DFT results

vdW-DF2 predicts that alpha-Al3Y has a lattice constant a of 6.438 Å and a lattice constant c of 4.591 Å. When it is measured, a = 6.276, c = 4.582 Å.
B3LYP gives 1T-PtS2 (remark: it relaxed far from the starting structure) a lattice constant a of 3.584 Å and a lattice constant c of 9.375 Å. Measurements on it find a = 3.54, c = 5.02 Å (CdI2 type (C6)).
r2SCAN+D3 gives filled skutterudite Fe4PrP12 a lattice constant a of 7.757 Å. Measurements on it find a = 7.815 Å (X-ray diffraction).
MS2 predicts that Al2MnO4 spinel (space group Fd-3m, no. 227) has a lattice constant a of 8.192 Å. Measurements on it find a = 8.258 Å (galaxite, spinel, 298 K, X-ray diffraction).
HSEsol gives CuNb3O8 (space group P21/c) a lattice constant a of 7.479 Å, a lattice constant b of 5.007 Å, a lattice constant c of 15.264 Å and a cell angle β of 107.29 degrees. Experiment gives it a = 7.536 Å (powder X-ray diffraction, on the paper's own axes).
DFT-PBE gives α-Gd a lattice constant a of 3.618 Å and a lattice constant c of 5.802 Å. In experiments on Gd (P63/mmc), a = 3.634, c = 5.781 Å (α, hP2, 298 K).
PBE+D3 predicts that InSmBa2Se5 (space group Cmc21, no. 36) has a lattice constant a of 4.289 Å, a lattice constant b of 18.781 Å and a lattice constant c of 13.233 Å. Measurements on InSmBa2Se5 (Cmc21) find a = 4.287, b = 18.805, c = 13.25 Å (153 K, diffraction, on the paper's own axes).
r2SCAN+D3 gives WTe2 (space group Pmn21) a lattice constant a of 3.498 Å, a lattice constant b of 6.275 Å and a lattice constant c of 14.269 Å. Experiment gives it a = 3.496, b = 6.282, c = 14.073 Å (orthorhombic Td, earlier experimental lattice parameter, on the paper's own axes).
DFT-r2SCAN predicts that Sn2LiAs2 (space group R-3m, no. 166) has a lattice constant a of 4.002 Å and a lattice constant c of 25.710 Å.
DFT-r2SCAN gives alpha-quartz GeO2 (space group P3121, no. 152) a lattice constant a of 4.989 Å and a lattice constant c of 5.678 Å. When it is measured, a = 4.987, c = 5.652 Å (α-quartz type, 299 K).
DFT-r2SCAN gives RbY(TeO3)2 (space group Pnma) a lattice constant a of 13.821 Å, a lattice constant b of 6.062 Å and a lattice constant c of 8.679 Å. In experiments on it, a = 13.728, b = 6.041, c = 8.632 Å (298 K, diffraction, on the paper's own axes).
revPBE+D3 gives LiClO4 (space group Pnma) a lattice constant a of 8.740 Å, a lattice constant b of 6.859 Å and a lattice constant c of 4.864 Å. Experiment gives it a = 8.645, b = 6.851, c = 4.825 Å (173 K, diffraction, on the paper's own axes).
DFT-PBE predicts that VPbO3Cl (space group Pnma, no. 62) has a lattice constant a of 10.607 Å, a lattice constant b of 5.329 Å and a lattice constant c of 7.413 Å. Experimentally, it has a = 10.03, b = 5.273, c = 7.173 Å (295 K, powder X-ray diffraction, on the paper's own axes).
HSEsol predicts that Ni3S4 (space group Fd-3m, no. 227) has a lattice constant a of 9.456 Å. Experiment gives it a = 9.46 Å (cubic).
revPBE+D3 gives hexagonal FeGe a lattice constant a of 4.905 Å and a lattice constant c of 3.990 Å. Experiment gives it a = 5.002, c = 4.055 Å.
DFT-PBE predicts that ZnBa2Si2O7 (space group C2/c, no. 15) has a lattice constant a of 8.524 Å, a lattice constant b of 10.829 Å, a lattice constant c of 8.538 Å and a cell angle β of 111.00 degrees.